{"formula": "RbKTl2Au4Te4", "sg": "C2/m", "xc": "HSE06", "computed band gap E_g [eV]": 0.00}
{"formula": "Ca3Ag", "sg": "P-6m2", "xc": "LDA", "D(E) averaged from about 0.2 eV below to about 0.2 eV above E_F [states/eV per atom]": 0.869}
{"formula": "magnesiocoulsonite (MgV2O4)", "case": "+3% (001) biaxial strain", "xc": "MACE-MPA-0 (machine-learned potential)", "remark": "not the ground state", "V/N [Å^3/atom]": 11.7, "experiment": "unstrained MgV2O4 (Fd-3m): volume = 10.66 Å³/atom (diffraction)"}
{"formula": "cubic Nb3Rh", "sg": "Fm-3m, No. 225", "xc": "r2SCAN", "ΔH_f [eV per atom]": -0.24}
{"formula": "Fe6InSi", "sg": "P4/mmm", "xc": "PBEsol", "elastic tensor component C13 [GPa]": 186.9, "elastic tensor component C33 [GPa]": 196.9, "elastic tensor component C44 [GPa]": 147.8, "largest atomic spin magnetic moment [μB]": 2.634, "VRH Poisson's ratio": 0.345, "polycrystalline longitudinal sound velocity [km s⁻¹]": 5.837}
{"formula": "trigonal CsPbTlCl6", "sg": "P312, No. 149", "case": "-1% (11-20) biaxial strain", "xc": "mBEEF", "strain-induced change in total energy [meV/atom]": 0.379, "half-trace of the in-plane stress tensor (compression negative) [GPa]": -0.095}
{"formula": "tetragonal In3BN2P2", "sg": "P-4m2, No. 115", "xc": "r2SCAN", "remark": "without LO-TO splitting", "highest Γ-point phonon frequency [cm-1]": 645}
{"formula": "Zr2AuAg", "sg": "Pmm2", "case": "on the lattice of Zr2AuZn", "xc": "r2SCAN", "average nearest-neighbor distance [Å]": 2.901, "⟨d_NN⟩ (Ag site, 12-fold coordination) [Å]": 2.994}